Calculated properties

tetragonal AlC<sub>2</sub>Mn<sub>6</sub>Zn in P4/mmm, #123
functional: DFT-PBEsol
magnetic moment: 0.9 μB per atom

orthorhombic Ca<sub>2</sub>Cu in Pnma, #62, +3.6% uniaxial strain along [100], other dimensions held
functional: DFT-PBEsol
density of states within about 0.4 eV of the Fermi level: 0.785 states/eV per atom
energy relative to the unstrained cell: 3.219 meV/atom

KTaO3 in Pm-3m, +0.8% biaxial strain in the (001) plane
functional: DFT-PBE
volume: 13 Å³ per atom
experiment: unstrained KTaO3 (Pm-3m): volume 12.69 Å³/atom (298 K, diffraction)

monoclinic O<sub>2</sub>Si in C2/c, #15, -3% uniaxial strain along [010]
functional: MACE-MPA-0+D3(BJ) (machine-learned potential)
volume: 14 Å³ per atom
experiment: unstrained O2Si (C2/c): volume 17.22 Å³/atom (diffraction)

rhombohedral ordered Mg<sub>0.5</sub>Cd<sub>0.5</sub>Se in R3m, #160
functional: hybrid DFT (HSE06)
theoretical band gap: 2.1 eV

zinc-blende AlAs in F-43m, +4.5% uniaxial strain along [001]
functional: HSE06@PBE
theoretical band gap: 2.0 eV
experiment: unstrained AlAs (zinc blende, F-43m): band gap 2.2 eV (300 K)

orthorhombic ordered Hf<sub>0.5</sub>Zr<sub>0.5</sub>Si in Pmc2<sub>1</sub>, #26, +3.6% shear strain between [001] and [010]
functional: DFT (r2SCAN)
density of states within about 0.2 eV of the Fermi level: 0.232 states/eV per atom

Ca2ZrHfO6 in Fm-3m, on the lattice of Sr2ZrHfO6
functional: PBE+rVV10L
electron effective mass: 0.52 electron masses